Calculated properties

Task: estimate the BLYP result for SnTl2SeTe (P2_1/m).
Answer: hole mass (harmonic mean over directions) 0.235 m_e

Q: What does r2SCAN give for Sc3Se2S2 (C2/m) (+1% axial strain in the [010] direction)?
A: The longest distance from Sc to its first shell of neighbours is 2.794 Å and the mean transverse strain is -0.259 %.

Task: estimate the HSE06 result for GaMgBSe2STe (P1).
Answer: density 4.187 g/cm³, mean distance to the nearest neighbour 2.145 Å, lattice constant a 5.789 Å, lattice constant b 6.044 Å, lattice constant c 6.229 Å and mean distance from the B site to its 4 nearest neighbours 2.081 Å

Q: What does EAM (force field) give for Ti3MoAl2 (P-3m1) (+0.75% uniaxial strain along [0001])?
A: The energy relative to the unstrained cell is 0.436 meV/atom and the uniaxial stress, positive in tension is 1.064 GPa.

Q: What does HSE06 give for Ni5AgSe (P4/mmm) (on the lattice of Pd5AgSe)?
A: The calculated band gap is 0.00 eV.

Task: estimate the LDA result for NbCl5 (P63/mmc).
Answer: volume 28.2 Å³/atom
Experiment gives NbCl5 (C2/m) a volume of 26.88 Å³/atom (diffraction).

Q: What does PBEsol give for In2AuIrMg4 (P-6m2)?
A: The density of states within about 0.2 eV of the Fermi level is 0.362 states/eV per atom.

Task: estimate the PET-MAD-S 1.6 (machine-learned potential) result for HgKCl3 (Pm-3m).
Answer: bulk modulus 33 GPa

Task: estimate the PBEsol result for HoPo (I4/mmm).
Answer: magnetic moment 0.00 μB/atom

Task: estimate the r2SCAN result for AlCoIrMn (P4/nmm) (+0.8% axial strain in the [001] direction).
Answer: density of states within about 0.2 eV of the Fermi level 0.590 states/eV per atom, spin polarisation near the Fermi level 24.03 %, largest spin moment on one atom 3.551 μB, orbital moment of the most magnetic element 0.035 μB, energy relative to the unstrained cell 0.373 meV/atom and uniaxial stress, positive in tension 1.309 GPa

Q: What does WC give for ReTa4 (I4/m) (remark: doubtful: it includes the strain energy of another functional's geometry)?
A: The formation energy is -0.20 eV/atom.

Task: estimate the PBEsol result for Hf5ZrSe3 (R3).
Answer: density of states within about 0.2 eV of the Fermi level 0.318 states/eV per atom, shear modulus (Hill average) 50.60 GPa, Young's modulus (Hill average) 133.6 GPa, elastic constant C11 170.3 GPa, elastic constant C12 89.50 GPa and elastic constant C13 94.20 GPa

Task: estimate the PBEsol result for CuCo3Zr8 (C222) ((010) plane strained biaxially by +1%, remaining dimensions unchanged).
Answer: density of states within about 0.4 eV of the Fermi level 1.239 states/eV per atom, energy relative to the unstrained cell 2.790 meV/atom and mean in-plane stress, positive in tension 2.450 GPa

Task: estimate the SevenNet-l3i5 (machine-learned potential) result for Ir3Ge (Pm-3m).
Answer: bulk modulus 321 GPa

Task: estimate the ωB97X result for GaAlN2 (P3m1) (remark: doubtful: it includes the strain energy of another functional's geometry).
Answer: energy relative to the P-3m1 order 1.874 meV/atom

Task: estimate the evGW0@PBEsol result for PF3 (Ama2) (at 2 GPa).
Answer: calculated smallest direct gap 10.28 eV

Task: estimate the r2SCAN result for Li2MnSiSe4 (I-4) (remark: doubtful).
Answer: electron effective mass 2.37 m_e

Task: estimate the PBEsol result for CoIr5Ta2 (Amm2) ((001) plane strained biaxially by -0.5%).
Answer: density of states within about 0.2 eV of the Fermi level 0.467 states/eV per atom, energy relative to the unstrained cell 1.625 meV/atom and mean in-plane stress, positive in tension -3.525 GPa

Q: What does optB88-vdW give for Pb2Sn2MgCdS6 (C2)?
A: The hole mass (harmonic mean over directions) is 0.281 m_e.

Task: estimate the HSEsol result for Pb7Gd3 (Cmmm).
Answer: density of states within about 0.2 eV of the Fermi level 0.366 states/eV per atom, spin polarisation near the Fermi level -2.14 % and largest spin moment on one atom 7.169 μB

Q: What does LDA give for GaSe (I4/mmm)?
A: The volume is 19.4 Å³/atom.
In experiments on GaSe (P63/mmc), the volume is 24.13 Å³/atom (diffraction).

Q: What does HSE12 give for Ga2Cu2La (P4/nmm) (with the lattice vectors of SrCu2Ga2)?
A: The density of states within about 0.2 eV of the Fermi level is 0.466 states/eV per atom.

Q: What does PET-OMAD-S (machine-learned potential) give for PbCd3Sn4Se2Te6 (Pm)?
A: The shear modulus (Hill average) is 19.50 GPa, the Young's modulus (Hill average) is 51.51 GPa, the Poisson's ratio (Hill average) is 0.321, the longitudinal speed of sound in a polycrystal is 3.228 km/s, the transverse speed of sound in a polycrystal is 1.659 km/s and the elastic Debye temperature is 181.2 K.

Q: What does PBEsol give for In6P3AsSb2 (P3m1)?
A: The bulk modulus is 54 GPa.

Q: What does r2SCAN give for Pb2STe (C2/m)?
A: The shortest distance from Pb to another atom is 3.008 Å.

Q: What does DD-RSH-CAM give for GaBPAs (R3m) (+1.2% biaxial strain in the (0001) plane)?
A: The calculated band gap is 1.42 eV.

Task: estimate the PBEsol result for Co2Pt5Zr (I4/mmm) (collinear AFM, moments changing sign from one (110) plane to the next).
Answer: magnetic moment 0.00 μB/atom

Q: What does PBEsol give for ZnMnB (Cmmm)?
A: The magnetic moment is 0.09 μB/atom.

Q: What does PET-OMat-S (machine-learned potential) give for InZn7Ba2 (P-4m2) (remark: doubtful: it relaxed to a cell whose proportions differ from the given one's by over 8%)?
A: The lowest optical phonon at the zone centre (negative if imaginary) is 42.90 cm⁻¹.

Q: What does r2SCAN give for Ir2Ta (Pnma)?
A: The bulk modulus is 319 GPa.

Q: What does r2SCAN give for Au6In2Sb (C2/m) (remark: doubtful: it relaxed to a cell whose proportions differ from the given one's by over 8%)?
A: The density of states within about 0.2 eV of the Fermi level is 0.297 states/eV per atom.

Task: estimate the MACE-MPA-0 (machine-learned potential) result for InLaGeN2O2 (P3m1) (remark: doubtful: the cell is unstable against strain in DFT).
Answer: elastic constant C44 14.53 GPa, Poisson's ratio (Hill average) 0.447, longitudinal speed of sound in a polycrystal 4.661 km/s, transverse speed of sound in a polycrystal 1.441 km/s and elastic Debye temperature 191.6 K